Within HSE06, CuNiI$_{4}$ [#5] is found to have a calculated smallest direct gap of 1.13 eV.
C$_{11}$H$_{13}$BrO$_{3}$ [#5] was studied in r²SCAN+rVV10, where its calculated smallest direct gap equals 4.22 eV.
Ra$_{3}$NpO$_{6}$ [#12] was studied in HSE06, where its calculated smallest direct gap equals 4.00 eV.
Experimentally, K2SbCl3F2 (phase not stated) has an optical gap of 4.01 eV. K2SbCl3F2 [P212121] was studied in r²SCAN, where its calculated smallest direct gap equals 4.62 eV and its calculated E$_{g}$^SOC equals 4.43 eV.
FrTl$_{5}$F$_{6}$ [#12] was studied in HSE06, where its calculated smallest direct gap equals 4.21 eV, its calculated E$_{g}$^SOC equals 3.84 eV and its calculated direct band gap with SOC equals 4.04 eV.
CsCeGeTe$_{3}$ [#63] was studied in r²SCAN+rVV10, where its calculated smallest direct gap equals 0.18 eV and its calculated E$_{g}$^SOC equals 0.11 eV.
Within HSE06, Ba$_{5}$P$_{8}$ [#12] is found to have a calculated smallest direct gap of 1.68 eV and a calculated E$_{g}$^SOC of 1.46 eV.
Within GW (G0W0 from r²SCAN), double perovskite Sr$_{2}$CrSbO$_{6}$ [#12] is found to have a calculated smallest direct gap of 3.43 eV, a calculated E$_{g}$^SOC of 3.43 eV, a quasiparticle weight at the valence band maximum of 0.72 and a Z$_{CBM}$ of 0.75.
Within HSE06, CsTlNpSe$_{3}$ [#11] is found to have a calculated smallest direct gap of 1.91 eV.
Within r²SCAN+rVV10, AlSBr [#12] is found to have a calculated smallest direct gap of 3.68 eV.
AgZn(SeO$_{4}$)$_{2}$ [#12] was studied in HSE06, where its calculated smallest direct gap equals 1.96 eV.
In the lab, V2Te2O9 (Fdd2) shows a band gap of 2.0 eV (single crystal, absorption edge) and an optical gap of 2.0 eV (roughly, from the cutoff near 620 nm, at an unstated temperature, by optical transmission, on a single crystal). V$_{2}$Te$_{2}$O$_{9}$ [#43] was studied in HSE06, where its calculated smallest direct gap equals 3.59 eV, its calculated E$_{g}$^SOC equals 3.59 eV and its calculated direct band gap with SOC equals 3.59 eV.
Cs$_{2}$AgI$_{3}$ [#62] was studied in HSE06, where its calculated smallest direct gap equals 3.83 eV, its calculated E$_{g}$^SOC equals 3.56 eV and its calculated direct band gap with SOC equals 3.56 eV.
Within HSE06, HoSbBr$_{6}$ [#5] (remark: 4f levels left out) is found to have a calculated smallest direct gap of 3.85 eV, a calculated E$_{g}$^SOC of 3.53 eV and a calculated direct band gap with SOC of 3.59 eV.
Within HSE06, Mg$_{5}$MnO$_{6}$ [#12] is found to have a calculated smallest direct gap of 4.26 eV.
C$_{5}$H$_{5}$NICl [#2] was studied in HSE06, where its calculated smallest direct gap equals 2.47 eV, its calculated E$_{g}$^SOC equals 2.25 eV and its calculated direct band gap with SOC equals 2.25 eV.
Within HSE06, CsTl$_{2}$MoCl$_{8}$ [#10] is found to have a calculated smallest direct gap of 0.48 eV.
CaEuBr$_{4}$ [#10] was studied in HSE06, where its calculated smallest direct gap equals 3.34 eV.
Within HSE06, SrCaAs$_{2}$O$_{7}$ [#2] is found to have a calculated smallest direct gap of 5.75 eV and a calculated E$_{g}$^SOC of 5.70 eV.
KMo$_{5}$O$_{13}$ [#4] was studied in HSE06, where its calculated smallest direct gap equals 0.74 eV.
Within HSE06, BaCu$_{2}$O$_{3}$ [#65] is found to have a calculated smallest direct gap of 3.41 eV.
MgSO4 [Pmn21] was studied in r²SCAN, where its calculated smallest direct gap equals 6.83 eV.
Within HSE06, CsSr$_{2}$NpO$_{5}$ [#71] is found to have a calculated smallest direct gap of 3.32 eV.
Hf$_{2}$Pt$_{2}$SnGe [#6] was studied in HSE06, where its calculated smallest direct gap equals 1.33 eV, its calculated E$_{g}$^SOC equals 1.23 eV and its calculated direct band gap with SOC equals 1.23 eV.